Ga7P6As (space group R3), Sn-for-Ga substitution (site 3 of 3), 1 in 14 by r²SCAN => calculated widest gap near the Fermi level 1.749 eV, calculated gap between filled and empty levels 0.000 eV
VYO4 (space group I41/amd), Hf-for-Y substitution, 1 in 6 by HSE06 => calculated widest gap near the Fermi level 4.103 eV, calculated gap between filled and empty levels 0.000 eV [experiment: undoped VYO4 (I41/amd): band gap 3.8 eV]
ordered AlP0.2Sb0.4As0.4 (space group P1), Te-for-Sb substitution (site 1 of 2), 1 in 6 by PBEsol => calculated widest gap near the Fermi level 0.795 eV, calculated gap between filled and empty levels 0.000 eV
SnSr2O4 (space group P42/ncm), Ca-for-Sr substitution, 1 in 8 by HSE06 => calculated widest gap near the Fermi level 4.645 eV, calculated gap between filled and empty levels 4.645 eV [experiment: undoped SnSr2O4 (Cmce): optical gap 4.6 eV (roughly, at an unstated temperature, by optical absorption)]
ordered Ga0.6Al0.4P0.8Sb0.2 (space group Cm), Mg-for-Al substitution (next to 4 P), 1 in 6 by HSE06 => calculated widest gap near the Fermi level 1.162 eV, calculated gap between filled and empty levels 0.000 eV
ordered W0.5Mo0.5S0.25Te1.75 (space group P1) by HSE06 => calculated widest gap near the Fermi level 0.970 eV, calculated gap between filled and empty levels 0.970 eV
Rb2CuTaS4 (space group Fddd), neutral S vacancy, 32-atom cell by BEEF-vdW => calculated widest gap near the Fermi level 1.820 eV, calculated gap between filled and empty levels 1.820 eV
ordered GaP0.875As0.125 (space group P1) by HSE06 => calculated widest gap near the Fermi level 2.188 eV, calculated gap between filled and empty levels 2.188 eV
CaTiO3 (space group Imma), neutral O vacancy (4-fold site), 40-atom cell by HSE06 (remark: doubtful: the moment doesn't fit the electron count, so bands are partly filled on this k-mesh) => calculated widest gap near the Fermi level 2.532 eV, calculated gap between filled and empty levels 0.000 eV, net spin moment of the cell 1.5 μB, largest spin moment on one atom 0.207 μB [experiment: undoped CaTiO3 (perovskite, Pnma): band gap 3.56 eV]
ordered Cd0.75Zn0.25S (space group R3m), neutral Zn self-interstitial, 32-atom cell by HSE06 => calculated widest gap near the Fermi level 1.034 eV, calculated gap between filled and empty levels 0.520 eV, net spin moment of the cell 0.000 μB, largest spin moment on one atom 0.000 μB
CuC2N3 (space group Cmcm) by TM => calculated widest gap near the Fermi level 2.100 eV, calculated gap between filled and empty levels 2.100 eV
CuGa5Te8 (space group C2), neutral Te vacancy (site 3 of 4), 42-atom cell by PBEsol => calculated widest gap near the Fermi level 0.280 eV, calculated gap between filled and empty levels 0.280 eV
Zn2GeO4 (space group R-3), Al-for-Zn substitution (site 1 of 2), 1 in 12 by HSE06 => calculated widest gap near the Fermi level 3.813 eV, calculated gap between filled and empty levels 0.000 eV [experiment: undoped Zn2GeO4 (R-3): band gap 4.68 eV]
Pb7S3Se3Te (space group P1), neutral Se vacancy (site 2 of 3), 28-atom cell by HSE06 => calculated widest gap near the Fermi level 0.802 eV, calculated gap between filled and empty levels 0.802 eV
alpha-Ge3N4, B-for-Ge substitution (site 2 of 2), 1 in 12 by B3PW91 (remark: doubtful: a hybrid seldom loses a moment, so this one has probably kept a false state from its start) => calculated widest gap near the Fermi level 2.930 eV, calculated gap between filled and empty levels 0.000 eV, net spin moment of the cell 0.000 μB, largest spin moment on one atom 0.207 μB
SnI2O6F2 (space group P21), neutral vacant I site (site 2 of 2), 44-atom cell by RS-DDH (remark: doubtful) => calculated widest gap near the Fermi level 4.299 eV [experiment: undoped SnI2O6F2 (P21): band gap 4.08 eV]
rhombohedral perovskite GaLaO3, Be-for-Ga substitution, 1 in 6 by GW (G₀W₀@HSE06) => calculated widest gap near the Fermi level 3.441 eV, calculated gap between filled and empty levels 2.389 eV [experiment: undoped GaLaO3 (orthorhombic perovskite, Pnma): band gap 4.4 eV]
demicheleite-(Cl) (BiSCl) (space group Pnma), Pb-for-Bi substitution, 1 in 8 by LDA => calculated widest gap near the Fermi level 1.590 eV, calculated gap between filled and empty levels 0.000 eV [experiment: undoped BiSCl (Pnma): band gap 1.89 eV (experimental value quoted from Springer Materials)]
MgGe2I6 (space group P-1) by rVV10 => calculated widest gap near the Fermi level 2.199 eV, calculated gap between filled and empty levels 2.199 eV
Ga2CaAs2O7 (space group R32), neutral O self-interstitial, 36-atom cell by BEEF-vdW => calculated widest gap near the Fermi level 3.653 eV, calculated gap between filled and empty levels 3.653 eV
SnK2SeTe (space group P-1), As-for-Se substitution, 1 in 6 by r²SCAN (remark: doubtful: the moment doesn't fit the electron count, so bands are partly filled on this k-mesh) => calculated widest gap near the Fermi level 0.849 eV, calculated gap between filled and empty levels 0.000 eV
HfPbO3 (space group P21/m), Sb-for-Pb substitution, 25% Sb by HSE06 => calculated widest gap near the Fermi level 2.237 eV, calculated gap between filled and empty levels 0.000 eV [experiment: undoped HfPbO3 (perovskite, Pbam): band gap 3.4 eV (optical measurement)]
ordered In0.75Al0.25N (space group Pm), Hg-for-Al substitution (site 1 of 2), 1 in 4 by r²SCAN => calculated widest gap near the Fermi level 0.210 eV, calculated gap between filled and empty levels 0.000 eV
ordered In0.8Al0.2N (space group Cm), neutral vacant In site (site 2 of 4), 30-atom cell by HSE06 => calculated widest gap near the Fermi level 0.553 eV, calculated gap between filled and empty levels 0.350 eV, net spin moment of the cell 3 μB, largest spin moment on one atom 0.717 μB